Task: estimate the r2SCAN result for MnCo2Ge (Fm-3m) (-4.5% biaxial strain in the (001) plane).
Answer: DOS within ~0.2 eV of E_F 0.313 states/eV per atom, mean carrier speed at the Fermi energy 5.300 10⁵ m/s, spin polarization around the Fermi energy 80.71 %, maximum site-projected spin moment 3.182 μB, strain energy per atom 43.99 meV per atom and mean biaxial stress (tension positive) -13.62 GPa
In the lab, unstrained MnCo2Ge (Fm-3m) shows an ordered moment of 3.25 μB (for Mn, XMCD).

Q: What does r2SCAN+rVV10 give for Ta4Cr (#166) (on the lattice of V4Cr)?
A: The DOS within ~0.2 eV of E_F is 0.748 states/eV per atom.

Q: What does r2SCAN give for antiperovskite Co3MgC (Pm-3m) (remark: doubtful: the cell isn't fully relaxed)?
A: The DOS within ~0.2 eV of E_F is 1.199 states/eV per atom, the spin polarization around the Fermi energy is -74.54 % and the maximum site-projected spin moment is 1.358 μB.

Task: estimate the HISS result for MgHf4InC2 (#187).
Answer: DOS within ~0.2 eV of E_F 0.300 states/eV per atom

Q: What does r2SCAN+D4 give for BaLaZn4 (#191)?
A: The DOS within ~0.2 eV of E_F is 0.846 states/eV per atom.

Q: What does BEEF-vdW give for Hf2TiN2 (#166) (+1.12% shear strain between [0001] and [1-100]) (remark: doubtful: the average over energy may be far from the value at the Fermi level itself, and can even change the other way)?
A: The DOS within ~0.2 eV of E_F is 0.488 states/eV per atom.

Task: estimate the LDA (VWN) result for SrAg2In (#216).
Answer: DOS within ~0.2 eV of E_F 0.625 states/eV per atom

Q: What does PBEsol+D3(BJ) give for La3O2S (#164)?
A: The DOS within ~0.2 eV of E_F is 0.411 states/eV per atom.

Task: estimate the HSE06 result for La6Al2O (#225).
Answer: DOS within ~0.2 eV of E_F 0.713 states/eV per atom

Task: estimate the r2SCAN+rVV10 result for ScTiMn4 (#216) (remark: doubtful).
Answer: DOS within ~0.2 eV of E_F 0.444 states/eV per atom, spin polarization around the Fermi energy 56.96 % and maximum site-projected spin moment 1.425 μB

Task: estimate the PBEsol result for hafnium digermanide (#70).
Answer: DOS within ~0.2 eV of E_F 0.321 states/eV per atom

Q: What does PBEsol give for RuRhAl2 (Fm-3m) (on the lattice of RuNiAl2)?
A: The DOS within ~0.2 eV of E_F is 0.278 states/eV per atom, the mean carrier speed at the Fermi energy is 8.297 10⁵ m/s, the Drude plasma energy ħω_p averaged over directions is 6.569 eV and the orientation-averaged ρλ product is 10.48 10⁻¹⁶ Ω m².

Task: estimate the HISS result for Zr2TiC3 (#139).
Answer: DOS within ~0.2 eV of E_F 0.069 states/eV per atom

Q: What does rev-vdW-DF2 give for LaOsSi3 (#107) (-2% biaxial strain in the (001) plane)?
A: The DOS within ~0.2 eV of E_F is 0.381 states/eV per atom, the strain energy per atom is 9.788 meV per atom and the mean biaxial stress (tension positive) is -4.447 GPa.

Q: What does r2SCAN+SOC give for V2MoCu (P4/mmm)?
A: The DOS within ~0.2 eV of E_F is 0.996 states/eV per atom and the mean carrier speed at the Fermi energy is 2.762 10⁵ m/s.

Q: What does PBEsol give for Sc2RuNi (#123) (at 10 GPa)?
A: The DOS within ~0.2 eV of E_F is 0.400 states/eV per atom.

Q: What does PBEsol give for NbNi4Ga (C2/m) (-2% biaxial strain in the (010) plane)?
A: The DOS within ~0.2 eV of E_F is 0.577 states/eV per atom, the strain energy per atom is 5.567 meV per atom and the mean biaxial stress (tension positive) is -4.005 GPa.

Q: What does r2SCAN give for LaCo2B2 (#139)?
A: The DOS within ~0.2 eV of E_F is 0.409 states/eV per atom, the Drude plasma energy ħω_p averaged over directions is 3.822 eV, the basal-plane Drude plasma energy ħω_p is 3.581 eV, the c-axis Drude plasma frequency is 4.264 eV, the orientation-averaged ρλ product is 14.71 10⁻¹⁶ Ω m² and the product of resistivity and electron mean free path in the ab plane is 16.49 10⁻¹⁶ Ω m².

Q: What does LDA give for Cd2GeSiAs4 (#121)?
A: The DOS within ~0.2 eV of E_F is 0.170 states/eV per atom.

Task: estimate the HSE06 result for Ta2TiNi (#99) (on the lattice of Zr2TiNi).
Answer: DOS within ~0.2 eV of E_F 0.557 states/eV per atom and mean carrier speed at the Fermi energy 4.575 10⁵ m/s

Task: estimate the LDA result for MgMnNi4Au2N2 (#139) (-1% biaxial strain in the (100) plane) (remark: not the ground state).
Answer: DOS within ~0.2 eV of E_F 0.569 states/eV per atom, spin polarization around the Fermi energy -5.29 % and maximum site-projected spin moment 2.975 μB

Task: estimate the PBEsol result for Zr3Ga (#223).
Answer: DOS within ~0.2 eV of E_F 1.091 states/eV per atom, VRH shear modulus G 56.37 GPa, aggregate Young's modulus Y (VRH) 144.4 GPa, elastic stiffness c11 207.6 GPa, elastic stiffness c12 60.90 GPa and elastic stiffness c44 47.22 GPa

Task: estimate the optB88-vdW result for Zn2C (#194).
Answer: DOS within ~0.2 eV of E_F 0.367 states/eV per atom

Q: What does rev-vdW-DF2 give for Hf3TiC2Ge2 (#156) (remark: doubtful)?
A: The DOS within ~0.2 eV of E_F is 0.361 states/eV per atom.

Task: estimate the LDA result for Cu2CdSnS2Te2 (#42) (at 2 GPa).
Answer: DOS within ~0.2 eV of E_F 0.079 states/eV per atom

Task: estimate the r2SCAN result for HfAl2Si (#119).
Answer: DOS within ~0.2 eV of E_F 0.229 states/eV per atom, mean carrier speed at the Fermi energy 5.281 10⁵ m/s, Drude plasma energy ħω_p averaged over directions 3.475 eV, basal-plane Drude plasma energy ħω_p 3.714 eV, orientation-averaged ρλ product 25.76 10⁻¹⁶ Ω m² and product of resistivity and electron mean free path in the ab plane 23.23 10⁻¹⁶ Ω m²

Task: estimate the vdW-DF3-opt2 result for TiMoPd (#129) (on the lattice of VMoPd).
Answer: DOS within ~0.2 eV of E_F 0.623 states/eV per atom

Q: What does SCAN give for WC-type tungsten mononitride (+2.25% shear strain between [0001] and [1-100])?
A: The DOS within ~0.2 eV of E_F is 0.482 states/eV per atom, the mean carrier speed at the Fermi energy is 7.437 10⁵ m/s, the strain energy per atom is 2.197 meV per atom and the shear stress is 3.090 GPa.

Q: What does LDA give for W2NiAl3 (#166) (on the lattice of Ta2NiAl3)?
A: The DOS within ~0.2 eV of E_F is 0.436 states/eV per atom.

Task: estimate the r2SCAN+SOC result for V8Rh (#139) (-1.2% uniaxial strain along [001]).
Answer: DOS within ~0.2 eV of E_F 1.126 states/eV per atom

Q: What does r2SCAN+rVV10 give for VNi2Si3 (P-4m2)?
A: The DOS within ~0.2 eV of E_F is 0.639 states/eV per atom.

Q: What does HSE06 give for Cr3Ge (Pm-3n) (-3% biaxial strain in the (001) plane)?
A: The DOS within ~0.2 eV of E_F is 0.524 states/eV per atom, the strain energy per atom is 40.97 meV per atom and the mean biaxial stress (tension positive) is -19.96 GPa.